Calculated properties

DFT-PBEsol gives TaScSr₂O₆ (P2₁/c) a static dielectric constant ε0 of 34.9.
DFT-HSE06 predicts that HgCuSeCl (Pmc2₁) has a computed bandgap of 1.83 eV.
DFT-r2SCAN predicts that Li6B2H (P-6m2) has an E_f of -0.14 eV per atom.
Boltzmann equation in PET-MAD, on a structure that the potential relaxed and DFT didn't gives HfLi₂Sb₂ (P3̄m1) (temperature: 300, grain: 50) a coherence fraction κC/κL at 300 K (MLIP, BTE) of 2 %, a four-phonon scattering fraction for heat-carrying phonons at 300 K (BTE, MLIP) of 11 %, a phonon mean free path at which the normalized cumulative κL reaches 0.5 (BTE with an MLFF, T = 300 K) of 82.7 nm and a mean LTC in 50 nm grains at 300 K from Boltzmann transport calculations using a machine-learned force field of 1.59 W m⁻¹ K⁻¹.
DFT-HSE06 gives Cu₂CsSCl (R3̄m) an E_f of -0.98 eV per atom.
vdW-DF-cx gives niobium dioxide bromide (Ama2) a calculated density of 4.89 g/cm3 and a decomposition energy (negative if stable) of -13 meV atom⁻¹.
DFT-r2SCAN gives InMg₂Ca₂ (I4/mmm) a computed bandgap of 0.00 eV.
r2SCAN, averaged at 300 K gives thallium orthosilicate (I4₁/a) an average hole effective mass of 1.58 m₀.
DFT-r2SCAN gives NaCu2NbS4 (P-42m) a high-frequency dielectric constant ε∞ (r2SCAN) of 4.81.
DFT-PBEsol predicts that AlNb₁₂Ge₂Sb (Fm3̄) has a calculated density of 8.56 g/cm3 and a N(EF) of 1.60 per eV per atom.
DFT-r2SCAN gives thallium(III) selenide (C2/c) a net magnetization of 0.00 μB per atom.
DFT-HSE06 gives LiAl(SeO3)2 (P3) a computed bandgap of 6.56 eV.
DFT-HSE06 predicts that Al₂K₂As₂O₇ (R3̄m) has a computed minimum vertical gap between the valence and conduction bands of 5.84 eV.
DFT-r2SCAN predicts that NiNaH₃ (Pm3̄m) has a calculated density of 3.60 g/cm3, a decomposition energy (negative if stable) of -6 meV atom⁻¹ and a cohesive energy per atom of 2.78 eV per atom.
DFT-r2SCAN gives PtBaSi (P2₁3) a spectral width of the hyperbolic region of 0.00 eV, a chroma C* of 2, a CIELAB L* of 73, a red–green coordinate a* of -1, a color coordinate b* of -2 and a minimum principal-axis plasma energy ħω_p,min of 2.46 eV.
DFT-HSE06 predicts that CaAuCl3 (P2/m) has a computed minimum vertical gap between the valence and conduction bands of 5.27 eV and a computed band-gap energy (incl. SOC) of 4.56 eV.
DFT-r2SCAN gives TlLa₃ (Pm3̄m) (remark: the magnetic order is undecided) a maximum on-site magnetic moment of 0.23 μB, a spontaneous magnetization of 0.09 T, an unsigned degree of spin polarisation at EF of 17 % and an E(lowest non-FM order) − E(FM) of 3 meV per magnetic atom.
r2SCAN+D4 gives Li4SeBr2 (R3m) a computed bandgap of 3.78 eV.
DFT-r2SCAN gives CuYCaAs₂ (P6₃mc) an average volume per atom of 21.9 Å³ per atom.
a calculation of effective masses (r2SCAN on HSE06's structure, without spin-orbit coupling) predicts that Ba2BiTaO6 (R-3) has a hole effective mass in the lightest direction of 0.41 m₀, an effective hole mass mh* along the direction of largest mass of 0.54 m₀, a separation ΔE between the top valence band and the next lower band at the hole band edge of 1.93 eV, a minimum CB to CB+1 separation ΔE_min around the CBM of 0.36 eV, a minimum energy spacing between the highest and second-highest valence bands near the band edge of 1.50 eV and a magnitude of the exchange splitting of the conduction band edge of 0.00 eV.
DFT-r2SCAN predicts that BiSbSeS₂ (R3m) has a high-frequency dielectric constant ε∞ (r2SCAN) of 14.88.
DFT-r2SCAN gives germanium difluoride (P2₁2₁2₁) an ε_inf of 2.90, a lowest Γ-point optical vibrational wavenumber of 18 cm^-1, a highest phonon frequency at Γ with the non-analytical term correction of 581 cm^-1 and a lowest polar phonon frequency of 29 cm^-1.
DFT-r2SCAN predicts that GaZn₂SbO₆ (R3) has an effective hole mass mh* along the direction of largest mass of 4.85 m₀, a separation ΔE between the top valence band and the next lower band at the hole band edge of 0.37 eV, a minimum CB to CB+1 separation ΔE_min around the CBM of 4.20 eV and a minimum energy spacing between the highest and second-highest valence bands near the band edge of 0.00 eV.
r2SCAN+rVV10 gives AuNaTe (Cmme) an average volume per atom of 29.8 Å³ per atom. Experimentally, AuNaTe (P63/mmc) has a volume of 25.54 Å³/atom (diffraction).